| crystal | space group | theory | atomic volume [Å³/atom] | measured |
|---|---|---|---|---|
| CNSeI | Cmc2_1 | r2SCAN+D4 | 26.4 | - |
| EuTa4C2N3 | P6_3mc | DFT-r2SCAN | 11.6 | - |
| Mn2PtAl | I4/mmm | DFT-r2SCAN | 14.7 | - |
| Zn3Al2Te6 | P1 | HSEsol | 29.2 | - |
| Mn6Fe6Si5 | I4/mmm | DFT-PBE | 12.0 | - |
| EuHfO3 | Pm-3m | r2SCAN+rVV10 | 13.8 | - |
| CuCr2Te3I | Ima2 | DFT-r2SCAN | 26.2 | - |
| CsIrAuAs | P4/nmm | DFT-r2SCAN | 26.7 | - |
| PbCo(SeO3)2 | P2_1 | r2SCAN+U | 14.0 | PbCo(SeO3)2 (Pnma): volume 13.92 Å³/atom (293 K, diffraction) |
| Li3Bi | P6/mmm | DFT-r2SCAN | 28.7 | - |
| KAg2BS3 | Imm2 | r2SCAN+rVV10 | 20.7 | - |
| Cs2MoO2Cl4 | Imm2 | DFT-PBE | 31.0 | - |
| Ti3RhN | Cmcm | DFT-PBEsol | 13.1 | - |
| NaThCoH6 | F-43m | DFT-r2SCAN | 9.4 | - |
| Cs3PO3S | P2_13 | DFT-r2SCAN | 25.4 | - |
| Na2AgPO4 | I-4 | DFT-r2SCAN | 13.7 | - |
| CsRuBr6 | R-3m | r2SCAN+rVV10 | 32.2 | - |
| CsAuI3 | C2/m | HSEsol | 42.8 | CsAuI3 (I4/mmm): volume 41.49 Å³/atom (297 K, diffraction) |
| SrSb | P-6m2 | DFT-r2SCAN | 37.6 | - |
| K3Bi2Br9 | P1 | r2SCAN+rVV10 | 35.1 | - |
| CaEu2Cl6 | P-3 | DFT-r2SCAN | 24.9 | - |
| KNd(SO4)2 | P-1 | r2SCAN+rVV10 | 12.9 | volume 13.70 Å³/atom (diffraction) |
| Co2OCl2 | I-4m2 | r2SCAN+rVV10 | 17.6 | - |
| LuBeTaO5 | C2/c | r2SCANh | 11.1 | - |
| Cs3NiS3 | C2/m | DFT-r2SCAN | 34.3 | - |
| K2CdSn | Cmcm | DFT-r2SCAN | 37.8 | - |
| HfNbB2 | P4/mmm | DFT-r2SCAN | 13.0 | - |
| rhombohedral Ni3S2 | - | DFT-PBEsol | 12.8 | volume 13.60 Å³/atom (diffraction) |
| Ba5Fe11O20(BO3) | P1 | DFT-r2SCAN | 14.6 | - |
| Ra2MnSiO6 | Pmc2_1 | r2SCAN+U | 16.1 | - |
| FeO2 | I-42d | DFT-r2SCAN | 14.8 | FeO2 (P1): volume 14.21 Å³/atom (diffraction) |
| As2Te12Cl4 | C2 | r2SCAN+D4 | 34.6 | - |